Within PBE, rhombohedral ordered Si2.5Ge0.5C2 (space group R3m) (at 2.5 gigapascals) (remark: doubtful: the cell's symmetry or starting geometry may have kept it from a lower structure) is found to have a volume of 12.4 Å³/atom. Within PBE+U, cubic ordered GeZr0.5Ti0.5O3 (space group Fm-3m) is found to have a volume of 13.0 Å³/atom. monoclinic ordered WS1.25Se0.75 (space group Pm) (Pm-type order, 25% pairs of dissimilar atoms) was studied in PBE+D3(BJ), where its volume equals 18.3 Å³/atom. tetragonal ordered KTa0.5Nb0.5O3 (space group P4mm) ((001) biaxial strain, ε = -2%) was studied in PBE, where its volume equals 13.3 Å³/atom. cubic ordered W0.75Mo0.25 (space group Pm-3n) was studied in MACE-MPA-0 (machine-learned potential), where its volume equals 16.1 Å³/atom. ZnSnSb2 (space group P-4m2) was studied in PBE, where its volume equals 32.7 Å³/atom. KYO2 (space group R-3m) was studied in PBE, where its volume equals 16.4 Å³/atom. Within PET-OMat-S (machine-learned potential), tetragonal Fe2Ni2Pt (space group I4mm) is found to have a volume of 12.3 Å³/atom. rhombohedral ordered In0.8Al0.2As (space group R3m) was studied in PET-OMAD-S+D3(BJ) (machine-learned potential), where its volume equals 26.3 Å³/atom. rhombohedral CuHO6V2 (space group R3) was studied in PBEsol, where its volume equals 9.1 Å³/atom. D019 GaTi3 (space group P63/mmc) ((0001) biaxial strain, ε = -0.75%) was studied in r²SCAN, where its volume equals 16.0 Å³/atom. Experiment gives unstrained GaTi3 (P63/mmc) a volume of 16.54 Å³/atom (diffraction). cubic FH3Na4 (space group Pm-3m) (under uniaxial strain of -0.5% in the [110] direction) was studied in PBEsol, where its volume equals 13.3 Å³/atom. orthorhombic C2MnTa (space group Amm2) was studied in PBEsol, where its volume equals 9.2 Å³/atom. Within SevenNet-l3i5 (machine-learned potential), cubic CaCuH3 (space group Pm-3m) is found to have a volume of 9.3 Å³/atom. cubic AlLaO6SnTi (space group F-43m) (under uniaxial strain of -1% in the [111] direction) was studied in PBE, where its volume equals 11.6 Å³/atom. trigonal AsIn3PSb (space group P3m1) was studied in PET-OMat-S (machine-learned potential), where its volume equals 30.8 Å³/atom.